Calculated properties

We ran band alignment (HSE06, as a correction to r2SCAN+rVV10) on the Sr₂MgTi₃O₉ (001) surface (P4/mmm, No. 123) (remark: a learned potential puts a cut that couldn't be used 0.33 J/m² lower; the crystal distorts in a learned potential) and found that its minimum band offset relative to GaAs (HSE06) is -0.33 eV, its HSE06 valence band offset (hole barrier) from GaAs at the most stable surface is 2.27 eV and its E_CBM − E_CBM(GaAs) for the most stable facet in HSE06 is -0.33 eV.

We ran r2SCAN for the defects, against the other code's G0W0 band edges on BaBi₂O₆ (P3̄1m, No. 162) and found that its p-type pinning level above the G0W0 valence band edge is 1.55 eV and its n-type dopability limit E_C − E_F (E_C from one-shot GW) is -1.14 eV.

When the RuAuSb₆ (101̄) surface (C2/m, No. 12) is calculated with r2SCAN+rVV10, the surface energy γ is 0.82 J m⁻².

We ran r2SCANh on TiZn₁₆Ge₁₅As₈P₂₄ (P1, No. 1) and found that its computed E_g is 1.39 eV.

We ran r2SCAN meta-GGA on Hf₃Ru₃GeAs₂ (P6̄2m, No. 189) and found that its ρ is 12.16 g/cc, its ΔE vs. competing phases is -11 meV atom⁻¹, its cohesive energy is 6.15 eV/atom and its density of states at the Fermi level is 0.45 per eV per atom.

When Pb₂SbCl (R3̄m, No. 166) is calculated with HSE06 hybrid DFT, the computed direct gap E_g^dir is 0.11 eV, the computed energy gap including spin-orbit interaction is 0.00 eV, the ρ is 7.37 g/cc and the ΔE vs. competing phases is 10 meV atom⁻¹.

We ran r2SCAN meta-GGA on the ordered RhIn₀.₅Ga₀.₅ (103) surface (P4/mmm, No. 123) and found that its surface energy γ is 1.42 J m⁻².

When Rh₂Be₂Zn (I4/mmm, No. 139) is calculated with r2SCAN meta-GGA, the formation energy from the elements is -0.54 eV/atom.

When AgCu₂PS₄ (Pmn2₁, No. 31) is calculated with TASK, the computed TASK band gap indirectness (E_dir − E_g) is 0.16 eV.

We ran r2SCAN meta-GGA on Mn₂ZnN (P2₁/m, No. 11) and found that its maximum local magnetic moment is 3.18 μ_B, its saturation magnetic polarisation J_s is 0.00 T, its absolute DOS spin polarization at E_F is 0.00 % and its energy of the lowest non-ferromagnetic order relative to the ferromagnetic state is -220 meV per magnetic atom.

When AgBiO₂ (P2₁/m, No. 11) is calculated with r2SCAN+D4, the frequency of the softest optical mode at the Brillouin-zone center is 59 cm^-1, the highest zone-centre phonon wavenumber with the longitudinal-optical (LO) correction is 633 cm^-1 and the cross-plane static permittivity ε_s is 19.65.

When magnesium telluride (Fm3̄m, No. 225) is calculated with HSEsol, the computed direct gap E_g^dir is 3.15 eV and the ρ is 4.93 g/cc. When MgTe (F-43m) is measured, the band gap is 3.6 eV. When MgTe (wurtzite, P63mc) is measured, the density is 3.85 g/cm³.

When the rhombohedral antimony (112̄0) surface (R3̄m, No. 166) is calculated with r2SCAN meta-GGA, the r2SCAN-calculated energy of nondissociative adsorption of H₂O is -0.16 eV.

When BaCu₂Te₂ (Pnma, No. 62) is calculated with an optimally tuned hybrid (PBE-based), the tuned short-range exact-exchange mixing parameter is 32.5 % and the spread Ω of the Wannier function used in the optimal tuning is 3.47 Å².

When the point defect Ba_Sc in scandium(III) sulfide (Fddd, No. 70) is calculated with r2SCAN, against HSE06's band edges, the acceptor ionization energy ΔE_A from the valence band edge is 0.13 eV and the deepest defect transition level, from the nearer of the VBM and CBM is 0.13 eV.

We ran r2SCAN meta-GGA on Li₃UO₄ (I4/mmm, No. 139) and found that its shear modulus is 69 GPa and its Young's modulus E is 170 GPa.

When Sc₂TaC₂ (C2/c, No. 15) is calculated with r2SCAN meta-GGA, the computed E_g is 0.00 eV.

We ran r2SCAN meta-GGA on the (110) surface of La2Pd5Cu5 (Cmmm) and found that its surface energy γ is 1.46 J m⁻².

When Bi₁₂SnO₂₀ (I23, No. 197) is calculated with HSE06 hybrid DFT, the electron complexity factor (HSE06) is 2.3, the effective mass m* of electrons along the axis of smallest mass from the HSE06 hybrid functional is 0.99 m_e, the effective mass m* of electrons along the axis of largest mass from the HSE06 hybrid functional is 0.99 m_e, the HSE06 minimum direct CB1–CB2 splitting near the CBM is 0.00 eV, the assured n-type complexity factor calculated with the HSE06 hybrid functional is 2.3 and the assured electron density-of-states effective mass (HSE06) is 1.72 m_e.

We ran r2SCAN with spin-orbit coupling on chalcopyrite BeSnAs₂ and found that its r2SCAN valence-band split-off energy is 0.331 eV, its r2SCAN spin splitting at the valence band maximum is 0.000 meV, its VBM k-linear spin-splitting strength (r2SCAN+SOC) is 0.10 eV Å, its Rashba-like share of the spin pattern at the top of the valence band (r2SCAN meta-GGA) is 0.00 % and its spin splitting at the bottom of the conduction band with the r2SCAN meta-GGA is 0.000 meV.

When SrGe₇P₁₀ (P1, No. 1) is calculated with r2SCAN meta-GGA, the r2SCAN electronic dielectric constant is 11.82.

We ran HSEsol on In₁₅AlTe₈Se₁₆ (Cm, No. 8) and found that its magnetization M is 0.00 μB per atom.

We ran HSE06 hybrid DFT on Ca₂YNbO₆ (P2₁/c, No. 14) and found that its computed E_g is 5.04 eV.

We ran HSE06 hybrid DFT on lithium tungstate-IV and found that its computed direct gap E_g^dir is 5.37 eV.

When aragonite-type barium carbonate is calculated with r2SCAN+rVV10, the incompressibility is 57 GPa. In the lab, BaCO3 (Pnma) shows a bulk modulus of 50.4 GPa (high-pressure X-ray diffraction).

When a neutral Y vacancy in YRu4Sn6 (I-42m) (Y-rich) is calculated with r2SCAN meta-GGA, the formation enthalpy is 4.24 eV.

When cristobalite-type BAsO4 (I-4) is calculated with HSE06 hybrid DFT, the computed E_g is 6.85 eV.

We ran r2SCAN meta-GGA on HgAs₂O₆ (P3̄1m, No. 162) and found that its ρ is 7.16 g/cc, its ΔE vs. competing phases is -55 meV atom⁻¹ and its cohesive energy is 3.72 eV/atom.

When the Ti₃V₃C (311) surface (Fd3̄m, No. 227) is calculated with r2SCAN meta-GGA, the surface energy γ is 2.29 J m⁻².

When Na₂NbI₆ (R3̄, No. 148) is calculated with r2SCAN+rVV10 (remark: the magnetic order is undecided), the maximum local magnetic moment is 0.80 μ_B, the saturation magnetic polarisation J_s is 0.04 T and the energy of the lowest non-ferromagnetic order relative to the ferromagnetic state is 0.0 meV per magnetic atom.

We ran DFT (PBEsol) on Ta₂Ni₃Rh₃ (Pmmm, No. 47) and found that its cell volume per atom is 13.1 Å^3/atom.

When La₁₂Y₁₁InO₂₄(O₂)₁₂ (Cm, No. 8) is calculated with r2SCAN meta-GGA, the cell volume per atom is 14.1 Å^3/atom.